{"formula": "SnPd2Ti", "sg": "I4/mmm", "xc": "PET-OMat-S (machine-learned potential)", "elastic modulus C44 [GPa]": 62.06, "Poisson's ratio (Voigt–Reuss–Hill average)": 0.414, "longitudinal sound velocity vl (polycrystalline) [km/s]": 4.335, "transverse elastic wave velocity in the polycrystal [km/s]": 1.662, "Debye temperature (elastic) [K]": 218.7, "experimental value": "Debye temperature 237 K (polycrystal, calorimetric, low-temperature specific heat)"}
{"formula": "LaBa3O4", "sg": "I4/mmm", "xc": "SevenNet-l3i5 (machine-learned potential)", "elastic modulus C44 [GPa]": 32.15, "Poisson's ratio (Voigt–Reuss–Hill average)": 0.315, "longitudinal sound velocity vl (polycrystalline) [km/s]": 3.997, "transverse elastic wave velocity in the polycrystal [km/s]": 2.076, "Debye temperature (elastic) [K]": 249.3}
{"formula": "In3Pt2RhMg3", "sg": "P-62m", "xc": "PET-OMat-S (machine-learned potential)", "elastic modulus C44 [GPa]": 46.70, "Poisson's ratio (Voigt–Reuss–Hill average)": 0.340, "longitudinal sound velocity vl (polycrystalline) [km/s]": 3.774, "transverse elastic wave velocity in the polycrystal [km/s]": 1.857, "Debye temperature (elastic) [K]": 234.1}
{"formula": "PbCd2HgSe4", "sg": "I-42m", "xc": "MACE-MPA-0 (machine-learned potential)", "elastic modulus C44 [GPa]": 5.93, "maximum zone-centre vibrational frequency of the computational cell [cm-1]": 144.2, "E_mix (ref. PbCd3Se4 and PbHg3Se4, both I-42m) [meV atom⁻¹]": 0.643, "Poisson's ratio (Voigt–Reuss–Hill average)": 0.420, "longitudinal sound velocity vl (polycrystalline) [km/s]": 2.657, "transverse elastic wave velocity in the polycrystal [km/s]": 0.988}
{"formula": "PtBaO3", "sg": "P63mc", "xc": "DFT-PBEsol", "elastic modulus C44 [GPa]": 11.65, "Poisson's ratio (Voigt–Reuss–Hill average)": 0.323}
{"formula": "Pt4Mo", "sg": "I4/m", "xc": "MEAM (force field)", "elastic modulus C44 [GPa]": 86.85, "Poisson's ratio (Voigt–Reuss–Hill average)": 0.386, "longitudinal sound velocity vl (polycrystalline) [km/s]": 4.291, "transverse elastic wave velocity in the polycrystal [km/s]": 1.847, "Debye temperature (elastic) [K]": 252.4}
{"formula": "VTaSi", "sg": "P-62m", "xc": "SevenNet-l3i5 (machine-learned potential)", "elastic modulus C44 [GPa]": 110.1, "maximum zone-centre vibrational frequency of the computational cell [cm-1]": 402.7, "Poisson's ratio (Voigt–Reuss–Hill average)": 0.319, "longitudinal sound velocity vl (polycrystalline) [km/s]": 5.658, "transverse elastic wave velocity in the polycrystal [km/s]": 2.920, "Debye temperature (elastic) [K]": 397.9}
{"formula": "TlIr2U2", "sg": "P4/mbm", "xc": "PET-OMat-S (machine-learned potential)", "elastic modulus C44 [GPa]": 46.12, "maximum zone-centre vibrational frequency of the computational cell [cm-1]": 144.5, "Poisson's ratio (Voigt–Reuss–Hill average)": 0.364, "longitudinal sound velocity vl (polycrystalline) [km/s]": 3.381, "transverse elastic wave velocity in the polycrystal [km/s]": 1.561, "Debye temperature (elastic) [K]": 189.4}
{"formula": "BiZr", "sg": "P4/nmm", "xc": "PET-OMAD-S (machine-learned potential)", "elastic modulus C44 [GPa]": 31.79, "Poisson's ratio (Voigt–Reuss–Hill average)": 0.307, "longitudinal sound velocity vl (polycrystalline) [km/s]": 3.668, "transverse elastic wave velocity in the polycrystal [km/s]": 1.937, "Debye temperature (elastic) [K]": 222.4}
{"formula": "CdNa2SiSe4", "sg": "I-4", "xc": "PET-MAD-S 1.6 (machine-learned potential)", "elastic modulus C44 [GPa]": 13.76, "Poisson's ratio (Voigt–Reuss–Hill average)": 0.372, "longitudinal sound velocity vl (polycrystalline) [km/s]": 3.127, "transverse elastic wave velocity in the polycrystal [km/s]": 1.410, "Debye temperature (elastic) [K]": 156.3}
{"formula": "AlCu3Ag4", "sg": "R3m", "xc": "SevenNet-0 (machine-learned potential)", "elastic modulus C44 [GPa]": 18.95, "Poisson's ratio (Voigt–Reuss–Hill average)": 0.401, "longitudinal sound velocity vl (polycrystalline) [km/s]": 3.816, "transverse elastic wave velocity in the polycrystal [km/s]": 1.549, "Debye temperature (elastic) [K]": 209.0}
{"formula": "NiCoFe3", "sg": "P4mm", "xc": "EAM (force field)", "elastic modulus C44 [GPa]": 94.38, "Poisson's ratio (Voigt–Reuss–Hill average)": 0.357, "longitudinal sound velocity vl (polycrystalline) [km/s]": 4.791, "transverse elastic wave velocity in the polycrystal [km/s]": 2.258, "Debye temperature (elastic) [K]": 335.6}
{"formula": "Ni3ZrGe2", "sg": "P63/mmc", "xc": "MACE-MPA-0 (machine-learned potential)", "elastic modulus C44 [GPa]": 58.08, "Poisson's ratio (Voigt–Reuss–Hill average)": 0.334, "longitudinal sound velocity vl (polycrystalline) [km/s]": 5.463, "transverse elastic wave velocity in the polycrystal [km/s]": 2.728, "Debye temperature (elastic) [K]": 379.8}
{"formula": "Ga4YbMg", "sg": "P-6m2", "xc": "SevenNet-0 (machine-learned potential)", "elastic modulus C44 [GPa]": 16.57, "Poisson's ratio (Voigt–Reuss–Hill average)": 0.382, "longitudinal sound velocity vl (polycrystalline) [km/s]": 3.150, "transverse elastic wave velocity in the polycrystal [km/s]": 1.378, "Debye temperature (elastic) [K]": 171.4}
{"formula": "AlPtCoIr", "sg": "P4mm", "xc": "PET-OMat-S (machine-learned potential)", "elastic modulus C44 [GPa]": 107.9, "Poisson's ratio (Voigt–Reuss–Hill average)": 0.296, "longitudinal sound velocity vl (polycrystalline) [km/s]": 4.762, "transverse elastic wave velocity in the polycrystal [km/s]": 2.565, "Debye temperature (elastic) [K]": 356.0}
{"formula": "Ta6Al7", "sg": "R-3m", "xc": "PET-OMat-S (machine-learned potential)", "elastic modulus C44 [GPa]": 70.72, "Poisson's ratio (Voigt–Reuss–Hill average)": 0.265, "longitudinal sound velocity vl (polycrystalline) [km/s]": 5.175, "transverse elastic wave velocity in the polycrystal [km/s]": 2.925, "Debye temperature (elastic) [K]": 381.9}
{"formula": "Nb2Fe", "sg": "I4/mmm", "xc": "PET-OMat-S (machine-learned potential)", "elastic modulus C44 [GPa]": 53.47, "Poisson's ratio (Voigt–Reuss–Hill average)": 0.390, "longitudinal sound velocity vl (polycrystalline) [km/s]": 5.341, "transverse elastic wave velocity in the polycrystal [km/s]": 2.272, "Debye temperature (elastic) [K]": 303.8}
{"formula": "NiY8", "sg": "P-62m", "xc": "PET-OMat-S (machine-learned potential)", "elastic modulus C44 [GPa]": 23.52, "Poisson's ratio (Voigt–Reuss–Hill average)": 0.277}
{"formula": "Mn2FeAl3", "sg": "P4/mmm", "xc": "SevenNet-0 (machine-learned potential)", "elastic modulus C44 [GPa]": 104.8, "Poisson's ratio (Voigt–Reuss–Hill average)": 0.314, "longitudinal sound velocity vl (polycrystalline) [km/s]": 6.504, "transverse elastic wave velocity in the polycrystal [km/s]": 3.388, "Debye temperature (elastic) [K]": 489.0}
{"formula": "Ni2RhV", "sg": "P4/mmm", "xc": "PET-OMat-S (machine-learned potential)", "elastic modulus C44 [GPa]": 147.9, "Poisson's ratio (Voigt–Reuss–Hill average)": 0.281, "longitudinal sound velocity vl (polycrystalline) [km/s]": 6.222, "transverse elastic wave velocity in the polycrystal [km/s]": 3.433, "Debye temperature (elastic) [K]": 496.3}
{"formula": "ordered Cd0.4Zn0.6S0.4Te0.6", "sg": "R3m", "xc": "PET-OMat-S (machine-learned potential)", "elastic modulus C44 [GPa]": 13.88, "Poisson's ratio (Voigt–Reuss–Hill average)": 0.327, "longitudinal sound velocity vl (polycrystalline) [km/s]": 3.651, "transverse elastic wave velocity in the polycrystal [km/s]": 1.853, "Debye temperature (elastic) [K]": 203.2}
{"formula": "Ta5W4", "sg": "I4/mmm", "xc": "EAM (force field)", "elastic modulus C44 [GPa]": 115.2, "Poisson's ratio (Voigt–Reuss–Hill average)": 0.317, "longitudinal sound velocity vl (polycrystalline) [km/s]": 4.524, "transverse elastic wave velocity in the polycrystal [km/s]": 2.341, "Debye temperature (elastic) [K]": 304.0}
{"formula": "MgScZr", "sg": "I4mm", "xc": "PET-OMat-S (machine-learned potential)", "elastic modulus C44 [GPa]": 45.49, "Poisson's ratio (Voigt–Reuss–Hill average)": 0.277, "longitudinal sound velocity vl (polycrystalline) [km/s]": 4.898, "transverse elastic wave velocity in the polycrystal [km/s]": 2.719, "Debye temperature (elastic) [K]": 315.1}
{"formula": "Ir2RuY4", "sg": "R-3m", "xc": "PET-OMAD-S (machine-learned potential)", "elastic modulus C44 [GPa]": 53.15, "Poisson's ratio (Voigt–Reuss–Hill average)": 0.336, "longitudinal sound velocity vl (polycrystalline) [km/s]": 4.080, "transverse elastic wave velocity in the polycrystal [km/s]": 2.030, "Debye temperature (elastic) [K]": 243.1}